PBEsol run on tetragonal CaIr2In7 (space group I4/mmm, #139) finished: single-crystal elastic constant C33 = 100.4 GPa, single-crystal elastic constant C44 = 30.38 GPa, ν_VRH = 0.325, polycrystalline P-wave velocity = 3.597 km s⁻¹, transverse acoustic velocity vT in polycrystalline form = 1.830 km s⁻¹, Debye temperature (elastic) = 216.9 K
HSE06 run on tetragonal Co2WGe2 (space group I4/mmm, #139) finished: single-crystal elastic constant C33 = 348.2 GPa, single-crystal elastic constant C44 = 43.31 GPa, ν_VRH = 0.370
PBEsol run on NaHgF3 (space group R3c) finished: single-crystal elastic constant C33 = 46.11 GPa, single-crystal elastic constant C44 = 16.69 GPa, ν_VRH = 0.358, polycrystalline P-wave velocity = 3.233 km s⁻¹, transverse acoustic velocity vT in polycrystalline form = 1.521 km s⁻¹, Debye temperature (elastic) = 206.5 K
r2SCAN run on tetragonal MnCd2 (space group P4/mmm, #123), using the MnAl2 cell parameters (remark: doubtful) finished: single-crystal elastic constant C33 = 410.3 GPa, single-crystal elastic constant C44 = 97.06 GPa, ν_VRH = 0.363, polycrystalline P-wave velocity = 5.666 km s⁻¹, transverse acoustic velocity vT in polycrystalline form = 2.627 km s⁻¹, Debye temperature (elastic) = 347.6 K
HSE06 run on tetragonal PdNiSi (space group P4/nmm, #129) finished: single-crystal elastic constant C33 = 361.1 GPa, single-crystal elastic constant C44 = 92.96 GPa, ν_VRH = 0.323, polycrystalline P-wave velocity = 6.021 km s⁻¹, transverse acoustic velocity vT in polycrystalline form = 3.079 km s⁻¹, Debye temperature (elastic) = 443.0 K
HSE06 run on tetragonal V3Co2Pt (space group P4/mmm, #123), using the V3Rh2Pt cell parameters finished: single-crystal elastic constant C33 = 293.0 GPa, single-crystal elastic constant C44 = 31.65 GPa, ν_VRH = 0.358, polycrystalline P-wave velocity = 4.912 km s⁻¹, transverse acoustic velocity vT in polycrystalline form = 2.311 km s⁻¹, Debye temperature (elastic) = 326.0 K
HSE06 run on hexagonal Y2SnC (space group P6_3/mmc, #194) finished: single-crystal elastic constant C33 = 180.5 GPa, single-crystal elastic constant C44 = 54.53 GPa, ν_VRH = 0.218, polycrystalline P-wave velocity = 5.332 km s⁻¹, transverse acoustic velocity vT in polycrystalline form = 3.201 km s⁻¹, Debye temperature (elastic) = 374.3 K
PBEsol run on V2Co (space group I4/mcm) finished: single-crystal elastic constant C33 = 401.8 GPa, single-crystal elastic constant C44 = 74.15 GPa, ν_VRH = 0.357, polycrystalline P-wave velocity = 6.624 km s⁻¹, transverse acoustic velocity vT in polycrystalline form = 3.127 km s⁻¹, Debye temperature (elastic) = 455.0 K
PBEsol run on rhombohedral BaCa2Zn2CdIn (space group R3m, #160) finished: single-crystal elastic constant C33 = 31.82 GPa, single-crystal elastic constant C44 = 15.27 GPa, ν_VRH = 0.283, polycrystalline P-wave velocity = 3.295 km s⁻¹, transverse acoustic velocity vT in polycrystalline form = 1.811 km s⁻¹, Debye temperature (elastic) = 196.3 K
HSE03 run on tetragonal Ti3Ga2 (space group P4/mbm, #127) finished: single-crystal elastic constant C33 = 150.6 GPa, single-crystal elastic constant C44 = 124.9 GPa, ν_VRH = 0.256, polycrystalline P-wave velocity = 6.364 km s⁻¹, transverse acoustic velocity vT in polycrystalline form = 3.647 km s⁻¹, Debye temperature (elastic) = 476.5 K
r2SCAN run on tetragonal HfZr2Cu (space group P4/mmm, #123) finished: single-crystal elastic constant C33 = 152.2 GPa, single-crystal elastic constant C44 = 62.52 GPa, ν_VRH = 0.310, polycrystalline P-wave velocity = 4.463 km s⁻¹, transverse acoustic velocity vT in polycrystalline form = 2.341 km s⁻¹, Debye temperature (elastic) = 287.2 K
PBEsol run on tetragonal IrCo3Al4 (space group P4/mmm, #123) finished: single-crystal elastic constant C33 = 347.6 GPa, single-crystal elastic constant C44 = 144.3 GPa, ν_VRH = 0.259, polycrystalline P-wave velocity = 6.607 km s⁻¹, transverse acoustic velocity vT in polycrystalline form = 3.771 km s⁻¹, Debye temperature (elastic) = 547.5 K
PBEsol run on tetragonal YRh2GaSi (space group P4/nmm, #129) finished: single-crystal elastic constant C33 = 201.6 GPa, single-crystal elastic constant C44 = 49.97 GPa, ν_VRH = 0.371, polycrystalline P-wave velocity = 5.269 km s⁻¹, transverse acoustic velocity vT in polycrystalline form = 2.388 km s⁻¹, Debye temperature (elastic) = 314.0 K
PBEsol run on tetragonal WB finished: single-crystal elastic constant C33 = 609.2 GPa, single-crystal elastic constant C44 = 241.2 GPa, ν_VRH = 0.248, polycrystalline P-wave velocity = 6.434 km s⁻¹, transverse acoustic velocity vT in polycrystalline form = 3.722 km s⁻¹, Debye temperature (elastic) = 566.1 K; vs expt.: Debye temperature 391 K (calorimetric, low-temperature specific heat)
HSE06 run on Ta4Pd (space group I4/m) finished: single-crystal elastic constant C33 = 281.4 GPa, single-crystal elastic constant C44 = 74.35 GPa, ν_VRH = 0.358, polycrystalline P-wave velocity = 4.320 km s⁻¹, transverse acoustic velocity vT in polycrystalline form = 2.029 km s⁻¹, Debye temperature (elastic) = 262.1 K
r2SCAN run on trigonal HgMg7S6Se2 (space group P3m1, #156) finished: single-crystal elastic constant C33 = 97.69 GPa, single-crystal elastic constant C44 = 16.41 GPa, ν_VRH = 0.348, polycrystalline P-wave velocity = 5.155 km s⁻¹, transverse acoustic velocity vT in polycrystalline form = 2.487 km s⁻¹, Debye temperature (elastic) = 289.0 K
PBEsol run on trigonal ZrPd2O6 (space group P-31m, #162) finished: single-crystal elastic constant C33 = 224.7 GPa, single-crystal elastic constant C44 = 127.0 GPa, ν_VRH = 0.320, polycrystalline P-wave velocity = 7.074 km s⁻¹, transverse acoustic velocity vT in polycrystalline form = 3.639 km s⁻¹, Debye temperature (elastic) = 541.6 K
PBEsol run on hexagonal RbInAsH (space group P6_3mc, #186) finished: single-crystal elastic constant C33 = 35.66 GPa, single-crystal elastic constant C44 = 19.40 GPa, ν_VRH = 0.237, polycrystalline P-wave velocity = 3.494 km s⁻¹, transverse acoustic velocity vT in polycrystalline form = 2.051 km s⁻¹, Debye temperature (elastic) = 229.6 K
r2SCAN run on tetragonal SnO2 (space group I-42d, #122) finished: single-crystal elastic constant C33 = 13.74 GPa, single-crystal elastic constant C44 = 4.50 GPa, ν_VRH = 0.309, polycrystalline P-wave velocity = 2.378 km s⁻¹, transverse acoustic velocity vT in polycrystalline form = 1.251 km s⁻¹, Debye temperature (elastic) = 147.8 K; vs expt.: SnO2 (P42/mnm): Poisson's ratio 0.29 (298 K), longitudinal speed of sound 6.91 km/s (polycrystal, ultrasonic), Debye temperature 570 K; SnO2 (rutile, P42/mnm): transverse speed of sound 3.84 km/s
r2SCAN run on IrGa2Al6 (space group P-62m) finished: single-crystal elastic constant C33 = 102.3 GPa, single-crystal elastic constant C44 = 34.46 GPa, ν_VRH = 0.302, polycrystalline P-wave velocity = 5.165 km s⁻¹, transverse acoustic velocity vT in polycrystalline form = 2.751 km s⁻¹, Debye temperature (elastic) = 359.9 K
LDA run on rhombohedral Sr2SeI2 (space group R-3m, #166), using the Sr2TeI2 cell parameters finished: single-crystal elastic constant C33 = 10.51 GPa, single-crystal elastic constant C44 = 5.02 GPa, ν_VRH = 0.192
r2SCAN run on trigonal MgPbSnSe3 (space group P3m1, #156), using the MgPbSnS3 cell parameters finished: single-crystal elastic constant C33 = 125.1 GPa, single-crystal elastic constant C44 = 63.38 GPa, ν_VRH = 0.317, polycrystalline P-wave velocity = 4.457 km s⁻¹, transverse acoustic velocity vT in polycrystalline form = 2.306 km s⁻¹, Debye temperature (elastic) = 270.3 K
r²SCAN+D3(BJ) run on rhombohedral C5N4 (space group R3c, #161) finished: single-crystal elastic constant C33 = 33.55 GPa, single-crystal elastic constant C44 = 7.15 GPa, ν_VRH = 0.153
PBEsol run on RbZn4P3 (space group R-3m), on the lattice of KZn4P3 finished: single-crystal elastic constant C33 = 101.1 GPa, single-crystal elastic constant C44 = 31.19 GPa, ν_VRH = 0.259, polycrystalline P-wave velocity = 4.923 km s⁻¹, transverse acoustic velocity vT in polycrystalline form = 2.807 km s⁻¹, Debye temperature (elastic) = 345.3 K